Calculated properties

According to r²SCAN, La3AlO6 in #36 (remark: without LO-TO splitting) has a highest optical phonon frequency at Γ of 717 cm-1.
According to r2SCAN+rVV10, LiCa2ScSe4 in #65 (remark: without LO-TO splitting) has a highest optical phonon frequency at Γ of 287 cm-1.
At the r2SCAN+rVV10 level, BeSn(PO4)2 in #81 (remark: without LO-TO splitting) shows a highest optical phonon frequency at Γ of 1197 cm-1.
At the r2SCAN+rVV10 level, IrAsSe in P213 (remark: without LO-TO splitting) shows a highest optical phonon frequency at Γ of 283 cm-1.
According to r2SCAN+rVV10, LiAgAs2Te4 in #12 (remark: without LO-TO splitting) has a highest optical phonon frequency at Γ of 265 cm-1.
According to r2SCAN+rVV10, PbSnTe2 in #166 (remark: without LO-TO splitting) has a highest optical phonon frequency at Γ of 111 cm-1. In the lab, Pb0.5Sn0.5Te (alloy, cubic rocksalt, Fm-3m) shows a highest zone-centre phonon of 29.04 cm⁻¹ (5 K, inelastic neutron scattering).
At the r2SCAN+rVV10 level, RbScTe2 in R-3m (remark: without LO-TO splitting) shows a highest optical phonon frequency at Γ of 240 cm-1.
According to r2SCAN+rVV10, LuIn8P9S36 in #82 (remark: without LO-TO splitting) has a highest optical phonon frequency at Γ of 568 cm-1.
According to r2SCAN+rVV10, ordered KTe0.5Se1.5 in #62 (remark: without LO-TO splitting) has a highest optical phonon frequency at Γ of 249 cm-1.
According to r2SCAN+rVV10, K2AuAs in #63 (remark: without LO-TO splitting) has a highest optical phonon frequency at Γ of 216 cm-1.
According to HSE06, sanmartinite (zinc tungstate) (remark: without LO-TO splitting) has a highest optical phonon frequency at Γ of 927 cm-1. When ZnWO4 (P2/c) is measured, the highest zone-centre phonon is 908 cm⁻¹ (wolframite, monoclinic, powder, 300 K, Raman scattering).
At the r2SCAN+rVV10 level, NaSrSb in #62 (remark: without LO-TO splitting) shows a highest optical phonon frequency at Γ of 191 cm-1.
According to r²SCAN, AgRhS2 in #227 (remark: without LO-TO splitting) has a highest optical phonon frequency at Γ of 320 cm-1.
At the r²SCAN level, KNi2Se3 in R-3m (remark: without LO-TO splitting) shows a highest optical phonon frequency at Γ of 294 cm-1.
At the r²SCAN level, RhPS in Pca21 (remark: without LO-TO splitting) shows a highest optical phonon frequency at Γ of 469 cm-1.
According to r²SCAN, Ge3SeS2 in #36 (remark: without LO-TO splitting) has a highest optical phonon frequency at Γ of 309 cm-1.